Simulation summary

1. (010)-oriented orthorhombic Pt6Ni5Si surface (Cmmm, no. 65), 17.3 Å thick film: LDA work function 5.40 eV
2. tetragonal MgGa6Al (P4/mmm, no. 123), neutral vacant magnesium site (VMg), cell size N_atoms = 32: PBEsol density of states within about 0.4 eV of the Fermi level 0.401 states/eV per atom
3. AuNi5Te8 (I-4m2), neutral Te vacancy (next to 1 Au and 3 Ni), 28-atom cell: optB88-vdW density of states within about 0.4 eV of the Fermi level 0.621 states/eV per atom
4. monoclinic Ga7P6As (Cm, no. 8), phosphorus-site tellurium (TeP) (site 4 of 6), 1/12 substitution: r2SCAN lattice constant a 12.92 Å, lattice constant b 3.935 Å, lattice constant c 11.73 Å, mean distance from the doped site to its 4 nearest neighbours 2.673 Å, change in volume per atom 2.986 %
5. monoclinic AgTeI (C2/m, no. 12): HSE06 calculated smallest direct gap 1.142 eV, hole mass (harmonic mean over directions) 1.764 m_e
6. (10-10)-oriented hexagonal Sc3RuGa2Al3 surface (P-62m, no. 189), 5.7 Å thick film: HSEsol density of states within about 0.2 eV of the Fermi level 0.831 states/eV per atom
7. tetragonal La2MoO6 (I41/acd, no. 142): PBEsol calculated widest gap near the Fermi level 2.609 eV, calculated gap between filled and empty levels 2.609 eV [observed: optical gap 3.65 eV (at an unstated temperature, by reflection spectroscopy, on a powder)]
8. Co3Se4 (C2/m): r2SCAN density 6.959 g/cm³, mean distance to the nearest neighbour 2.396 Å, lattice constant a 12.28 Å, lattice constant b 3.582 Å, lattice constant c 6.176 Å, β of the conventional cell 120.1 ° [observed: a = 12.1, b = 3.57, c = 6.18 Å (powder, diffraction, on the paper's own axes); Co3Se4 (bornhardtite, Fd-3m): density 6.17 g/cm³]
9. MgZnSe2 (Pna21): PBEsol+U electron effective mass 0.15 m_e
10. (100)-oriented orthorhombic Si2GeSn surface (Ama2, no. 40), 12.1 Å thick hydrogen-passivated film: TPSS ionization potential 4.43 eV
11. monoclinic WMo3Se7Te (Pm, no. 6), neutral vacant molybdenum site (VMo) (next to 6 Se), cell size N_atoms = 24: HSE06+D3(BJ) calculated gap between filled and empty levels 0.000 eV
12. TaNbVW (F-43m): LDA density of states within about 0.2 eV of the Fermi level 1.268 states/eV per atom, mean Fermi velocity 5.040 10⁵ m/s
13. (11-20)-oriented trigonal Zn2InSb2 surface (P-3m1, no. 164), 8.6 Å thick film: PET-OMAD-S (machine-learned potential) surface energy 0.45 J/m2
14. Y2Co2Zn (P4/mbm), Ag substituting for Zn, 1 in 6: HSEsol density of states within about 0.4 eV of the Fermi level 0.534 states/eV per atom
15. monoclinic Cd3SSeTe (Cc, no. 9): DD-RSH-CAM calculated widest gap near the Fermi level 1.898 eV, calculated gap between filled and empty levels 1.898 eV
16. (001)-oriented tetragonal Ca2AsH surface (P4/nmm, no. 129), 8.1 Å thick film: HSE03 calculated smallest direct gap 1.927 eV
17. orthorhombic Cs2Li4AsSb (Pmm2, no. 25): HSE06 calculated widest gap near the Fermi level 1.233 eV, calculated gap between filled and empty levels 1.233 eV
18. NiYb, slab model of the (010) surface, around 10 angstroms thick, outermost nickel swapped out for platinum: HSE06 (remark: doubtful: this k-mesh is coarse for a metal) work function 3.48 eV
19. trigonal In3Al5N6P2 (P3m1, no. 156), neutral aluminum antisite on the indium site (AlIn) (site 2 of 3), 64-atom simulation cell, with respect to the elemental phases: PET-OMat-S (machine-learned potential) formation energy -2.82 eV
20. Fe2RhAu (I4/mmm): AM05 (remark: doubtful: it includes the strain energy of another functional's geometry) formation energy 0.08 eV/atom
21. La2STe2 (Cmc21), (010) surface, 8.8 Å film: rev-vdW-DF2 ionization potential 4.14 eV
22. Ba2Cu4SnGe3 (P-4m2), neutral Cu-on-Ge antisite (4-fold site), 30-atom cell, from the pure elements: r2SCAN+SOC (remark: doubtful: it includes the strain energy of another functional's geometry) formation energy 0.60 eV
23. orthorhombic CdHg2STe2 (Imm2, no. 44), mercury-site antimony (SbHg) (next to 4 Te), 1/10 substitution: HSE06 (remark: doubtful: it includes the strain energy of another functional's geometry) substitution energy 2.07 eV
24. trigonal Al5BN3As3 (P3m1, no. 156), neutral vacant aluminum site (VAl) (site 5 of 5), 48-atom simulation cell, with respect to the elemental phases: MACE-MPA-0 (machine-learned potential) formation energy 1.22 eV